Computed values

formula  space group  case  method  remark  result  experiment
soda niter (NaNO3)  -  -  DFT-LDA  -  isotropic shear modulus μ (Hill approximation) 17.19 GPa; Young's modulus E in the Hill approximation 45.07 GPa; elastic constant C11 83.38 GPa; elastic constant C12 31.57 GPa; elastic constant C13 27.27 GPa  shear modulus = 12 GPa (nitratine, single crystal, 298 K, isotropic average), C11 = 54.6 GPa (nitratine, single crystal, 298 K), C12 = 18.9 GPa (nitratine, single crystal, 298 K), C13 = 19.3 GPa (nitratine, single crystal, 298 K)
Mg2CdZnO4  C2  -  MACE-MPA-0 (machine-learned potential)  -  aggregate shear-wave velocity VS 3.446 km/s; θD from the mean sound velocity 518.8 K  -
Mo2W2S7Se  -  freestanding sheet, biaxial strain ε∥ = +2%  GFN1-xTB (tight binding)  -  electron band mass 0.46 m0  -
orthorhombic CrYO3  Pnma, No. 62  -2% (100) biaxial strain  DFT (PBE)  not the ground state; doubtful  electron band mass 2.53 m0  -
monoclinic TaLa2LiO6  P21/c, No. 14  +1% (001) biaxial strain  DFT (PBEsol)  -  E_strain 1.079 meV per atom; average in-plane stress (tensile positive) 1.567 GPa  -
γ′-Co3Ta  -  +0.75% (110) biaxial strain  DFT (PBEsol)  -  theoretical bandgap 0.0 eV  -
orthorhombic MgSiO3 perovskite  -  -  DFT (PBEsol)  -  formation energy from the elements -2.8 eV/atom  formation enthalpy = -1445.1 kJ/mol (perovskite, 298.15 K)
cubic SnAg2Au  Fm-3m, No. 225  in the LiAg2Sn lattice  DFT (PBE)  without LO-TO splitting  highest phonon wavenumber at q = 0 (without LO–TO splitting) 148 cm-1  -
tetragonal Ag2BaSe2  I4/mmm, No. 139  -  DFT (PBE)  -  bulk modulus B 48 GPa  -
InGaS2  -  sheet  PET-MAD-S 1.6 (machine-learned potential)  -  mean 2D Young's modulus 67.11 N/m  -
rock-salt ZnO  Fm-3m  -  GW (G0W0@PBE)  -  theoretical Eg (direct) 3.400 eV  ZnO (P63mc): band gap = 3.37 eV (powder, 10 K, photoluminescence)
RhO2  -  freestanding sheet, in the PtO2 lattice  DFT (PBE)  -  N(E) within ~0.2 eV of EF 0.992 states/eV per atom  -
trigonal Mo3TiCN3  P3m1, No. 156  -  PET-OMAD-S (machine-learned potential)  -  average volume per atom 10 Å3/atom  -
TiNbMoN3  P3m1  -  revTPSS  -  average volume per atom 10 Å3/atom  -
monoclinic ordered Cd0.5Zn0.5O  Cm, No. 8  +2% (001) biaxial strain  DFT (PBEsol)  -  average volume per atom 14 Å3/atom  -
rhombohedral ordered Cd0.5Hg0.5S  R3m, No. 160  -  DFT (PBE)  -  lowest ω_opt(Γ) (< 0 if imaginary) 30.81 cm-1  -